Simulation summary

zinc-blende MgSe by DD-RSH-CAM → calculated energy band gap 4.30 eV [experimental value: band gap = 4.05 eV (zinc blende, 300 K)]
trigonal SnSi3 [P3m1], -3% axial strain in the [0001] direction by MS2 → calculated energy band gap 0.27 eV
wurtzite ZnSe [P63mc], +2% uniaxial strain along [1-100] by PBEsol → calculated energy band gap 1.21 eV [experimental value: unstrained ZnSe (wurtzite, P63mc): band gap = 2.8 eV (300 K, direct)]
CdI2-type GeI2 [P-3m1] by r²SCAN+rVV10 → calculated energy band gap 2.19 eV [experimental value: band gap = 2.59 eV (optical measurement)]
Ti2Ge [I4/mcm], on the lattice of Hf2Ge by PBEsol+DMFT → calculated energy band gap 0.00 eV
TiRh2Ge2 [I4/mmm] by HSE06 → calculated energy band gap 0.00 eV
orthorhombic InS [Pnnm] by HSE06 → calculated energy band gap 2.23 eV [experimental value: band gap = 2.07 eV (β, orthorhombic, indirect)]
rhombohedral CsLiS [R-3m] by r2SCAN → calculated energy band gap 1.72 eV
Mo4Si2CN [P-3m1], on the lattice of Ti4Si2CN by r2SCAN → calculated energy band gap 0.00 eV
orthorhombic SrMg2Ti2O7 [Imm2] by PBEsol+U → calculated energy band gap 2.71 eV
orthorhombic KRb3Br3ClF4 [Amm2] by LDA → calculated energy band gap 2.07 eV
orthorhombic Cd4ZnS2Se3 [Imm2] by PBE0 → calculated energy band gap 2.39 eV
rhombohedral KAsTe2 [R3m] by LDA → calculated energy band gap 0.74 eV
tetragonal In5P2As3 [I-4m2], keeping the In5P2Sb3 lattice by HSE06 → calculated energy band gap 0.00 eV [experimental value: In5P2As3 (alloy, F-43m): band gap = 0.79 eV (film, 77 K, photoluminescence)]
monoclinic TiTe2S [P2_1/m] by HSE06+D3(BJ) → calculated energy band gap 0.00 eV
cubic CaFeO3 by PBEsol+DMFT → calculated energy band gap 0.00 eV